## LaN₂Zr (No. 123)
r2SCAN+rVV10 results
cell volume per atom: 15 Å^3/atom

## CsIrS2 (R3m)
optB88-vdW results
remark: without LO-TO splitting
highest optical phonon frequency at Γ: 338 cm^-1

## ordered Ba₀.₅Sr₀.₅In₂O₄ (No. 162)
SevenNet-l3i5 (machine-learned potential) results
remark: without LO-TO splitting
highest optical phonon frequency at Γ: 723 cm^-1

## C₃H₆NSb (No. 15), pressure: 1 GPa
r2SCAN+D3(BJ) results
theoretical E_g^dir: 3.683 eV

## Ta3Nb2Fe (Cmmm), spins alternating (110) planes
DFT-PBEsol results
average DOS within approximately ±0.4 eV of the Fermi level: 0.939 states/eV per atom
max. atomic spin moment m_s: 0.483 μ_B
energy difference E − E(FM start): -3.27 meV per Fe atom

## AlMoNb₂ (No. 221)
MS1 results
cell volume per atom: 17 Å^3/atom

## Y2FeAu (P4/mmm), -1.5% biaxial strain in the (001) plane
DFT-PBEsol results
remark: doubtful
net magnetization: 0.0 μ_B/atom

## HfS₄Se₂Ti₂ (No. 164), at the lattice parameters of HfZr₂S₄Se₂
r2SCAN+D3(BJ) results
average nearest-neighbour interatomic distance: 2.527 Å
mean Ti-site bond distance (CN = 6): 2.539 Å

## wurtzite magnesium telluride, -4.5% [11-20] uniaxial strain
DFT-HSE06 results
length of lattice vector a: 4.586 Å
cell length c: 7.513 Å
crystallographic density D_x: 3.813 g/cm3
average nearest-neighbour interatomic distance: 2.772 Å
shortest Te–neighbor distance in the first coordination shell: 2.772 Å
longest Te bond length in the first coordination shell: 2.795 Å
lab value: unstrained MgTe (wurtzite, P63mc): a = 4.54, c = 7.39 Å (298 K), density = 3.85 g/cm³

## Au₈Cu₂Mn (No. 12), -0.75% (100) biaxial strain
DFT-HSE06 results
net magnetization: 0.4 μ_B/atom

## BaHgKSb (No. 215)
DFT-HSE06 results
remark: doubtful
Im(ñ) at 589 nm: 2.522

## Ga2Al3N5 (Imm2), +2.25% shear strain between [001] and [100]
TASK results
theoretical bandgap energy: 4.4 eV
lab value: Ga2Al3N5 (alloy, P63mc): band gap = 5.0 eV (film, 10 K, band-edge photoluminescence peak)